When Cd3Hg2Zn2S7 (R3m, #160) is calculated with DFT-r2SCAN, the density is 5.442 g cm⁻³, the average distance from each atom to its closest neighbor is 2.462 Å, the unit-cell parameter a is 4.054 Å, the cell parameter along the c axis is 70.34 Å and the mean distance d_avg of the 4 nearest atoms from the S site is 2.495 Å.
We ran DFT-r2SCAN on Li2PbF6 (P-31m) and found that its density is 5.505 g cm⁻³, its average distance from each atom to its closest neighbor is 2.006 Å, its unit-cell parameter a is 5.000 Å, its cell parameter along the c axis is 4.667 Å and its mean distance d_avg of the 6 nearest atoms from the Pb site is 2.083 Å. As measured, it has a = 5.011 Å (293 K, powder X-ray diffraction).
We ran DFT-r2SCAN on RuNiCu2Al4 (Pmmm, #47) and found that its density is 6.454 g cm⁻³, its average distance from each atom to its closest neighbor is 2.528 Å, its unit-cell parameter a is 3.018 Å, its b-axis length is 5.788 Å, its cell parameter along the c axis is 5.814 Å and its mean distance d_avg of the 14 nearest atoms from the Ru site is 2.712 Å.
When ScSb3STe5 (Pm) is calculated with r²SCAN+D3(BJ), the density is 5.771 g cm⁻³, the average distance from each atom to its closest neighbor is 2.820 Å, the unit-cell parameter a is 7.352 Å, the b-axis length is 4.130 Å, the cell parameter along the c axis is 10.54 Å and the cell angle beta (conventional cell) is 103.8 °.
When Cd6TeS5 (P1) is calculated with DFT-PBEsol, the density is 5.758 g cm⁻³, the average distance from each atom to its closest neighbor is 2.563 Å, the unit-cell parameter a is 4.125 Å, the b-axis length is 7.039 Å, the cell parameter along the c axis is 10.38 Å and the mean Te–neighbor distance (4 nearest neighbors) is 2.790 Å.
We ran DFT-HSE06 on AgHg2BSe4 (Pmn21) and found that its density is 7.195 g cm⁻³, its average distance from each atom to its closest neighbor is 2.287 Å, its unit-cell parameter a is 8.212 Å, its b-axis length is 6.969 Å, its cell parameter along the c axis is 6.741 Å and its average nearest-neighbor distance for selenium atoms is 2.071 Å.
When Zr2FeHg (P4/mmm, #123) is calculated with DFT-PBEsol, the density is 9.998 g cm⁻³, the average distance from each atom to its closest neighbor is 2.804 Å, the unit-cell parameter a is 3.169 Å, the cell parameter along the c axis is 7.258 Å and the mean distance d_avg of the 8 nearest atoms from the Fe site is 2.717 Å.
We ran DFT-r2SCAN on gallium monophosphide (P-6m2, #187) and found that its density is 4.795 g cm⁻³, its average distance from each atom to its closest neighbor is 2.595 Å, its unit-cell parameter a is 3.599 Å, its cell parameter along the c axis is 3.109 Å and its d_min(Ga–any atom) is 2.595 Å. When GaP (cubic -43m, F-43m) is measured, the density is 4130 kg/m³, or 4.13 g/cm³.